Within OFR2, Ti8GeSi7 (P-1) is found to have a magnetization M of 0.00 μ_B/atom.
Within r2SCAN, Zr6RuBi2 (P-62m) is found to have a magnetization M of 0.00 μ_B/atom.
AgZn2BO4 (I-42m) was studied in HSE06 with spin-orbit coupling, where its calculated bandgap energy equals 2.13 eV.
Within r2SCAN, Ta3Mo (Immm) is found to have a ΔHf of -0.12 eV atom⁻¹.
Within PBEsol, O(i) in Hf2AlN MAX phase is found to have an Eb of one added O atom of 4.12 eV, a volume change on inserting one O atom of 2.2 Å³ and a ΔM_tot of the cell on adding one O atom of 0.00 Bohr magnetons.
NiBe7Sn8As16 (I-4) was studied in r2SCAN, where its theoretical density equals 5.27 g/cc, its decomposition energy (negative if stable) equals 28 meV atom⁻¹ and its cohesive energy Ec equals 3.44 eV atom⁻¹.
Sb2Se2S (Pnma) was studied in r²SCAN+rVV10, where its B0 equals 25 GPa.
OsSe2 (Pnnm) was studied in HSE06, where its calculated direct gap Eg^dir equals 1.14 eV and its calculated band gap in the presence of spin-orbit coupling equals 0.76 eV.
Gd3Ni2Ga9 (Immm) was studied in r2SCAN (remark: the magnetic order is undecided), where its magnetization M equals 0.00 μ_B/atom.
LuZrCN (P4/mmm) was studied in r2SCAN, where its V/N equals 13.2 Å^3/atom.
Within G0W0@r²SCAN, thortveitite-type Lu2Si2O7 is found to have a calculated G₀W₀ gap of 7.58 eV. Experiment gives it an optical gap of 7.15 eV (10 K, exciton peak in synchrotron VUV luminescence excitation).
Within r²SCAN+rVV10, PbSi3 (P-4m2) is found to have a ΔHf of 0.29 eV atom⁻¹.
Sr7Hf(BO3)6 (R-3) was studied in HSE06, where its calculated direct gap Eg^dir equals 6.03 eV, its calculated band gap in the presence of spin-orbit coupling equals 5.99 eV, its theoretical density equals 4.39 g/cc and its decomposition energy (negative if stable) equals -4 meV atom⁻¹.
Within r2SCAN, the (001) surface of Ba2SrPd (Immm) is found to have an electron work function of 2.14 eV.
Lu8Y7MnO24(100) surface (C2/m) was studied in r2SCAN, where its γ_surf equals 1.13 J m⁻².
In2ZrSe3 (P21/m) (start: HSE06) was studied in G0W0@HSE06 (with r²SCAN's spin-orbit coupling added), where its smallest direct quasiparticle gap from G0W0 on top of HSE06, including SOC equals 0.70 eV and its Eg^dir − Eg (HSE06+G0W0, with SOC) equals 0.12 eV.